Simulation summary

Compound, Symmetry, Case, experiment, Theory, Remark, Result
B2 RuAl, Pm-3m, -, volume = 13.39 Å³/atom (diffraction), "PET-OMat (a learned potential that was trained on PBE), at its own relaxed structure and not DFT's", -, cell volume per atom 13.6 Å3/atom
cadmium(II) chloride, R-3m, -, -, rev-vdW-DF2, without LO-TO splitting, highest Γ-point phonon frequency 222 cm^-1
pyrochlore Sn2Ta2O7, -, with r2SCAN cell and atomic positions, -, G0W0@r2SCAN, -, calculated lowest direct bandgap 2.78 eV
CsYCdSe3, Cmcm, -, "volume = 30.91 Å³/atom (153 K, diffraction)", vdW-DF-cx, -, cell volume per atom 30.5 Å3/atom
Sr2AlNbO6, Fm-3m, -, -, RPBE, "of the electrons alone, at long wavelengths", index of refraction (n) 2.14; birefringence magnitude 0.000
C15 ZrMo2, Fd-3m, -, "formation enthalpy = -17.4 kJ/mol (powder, high-temperature direct synthesis calorimetry)", MS2, -, formation energy -0.11 eV per atom
Na3WO4Cl, P4/nmm, -, "volume = 16.83 Å³/atom (293 K, diffraction)", BLYP, -, cell volume per atom 17.8 Å3/atom
LiIn, Fd-3m, -, volume = 19.53 Å³/atom (diffraction), rev-vdW-DF2, -, cell volume per atom 20.1 Å3/atom
silver(I) iodate, Pca21, -, volume = 15.94 Å³/atom (diffraction), r2SCANh, -, cell volume per atom 15.7 Å3/atom
CaAl2Si2O7(OH)2·H2O, Cmcm, -, "volume = 8.88 Å³/atom (295 K, diffraction)", AM05, -, cell volume per atom 8.9 Å3/atom
LiSrBO3, P21/c, -, -, rev-vdW-DF2, -, formation energy -2.80 eV per atom
CsCl-type GdRh, -, -, "Debye temperature = 198 K (CsCl type, polycrystal, calorimetric, heat pulse calorimetry)", optB86b-vdW, -, longitudinal wave velocity vl 3.74 km/s; transverse sound velocity 1.61 km/s; characteristic Debye temperature Θ 199 K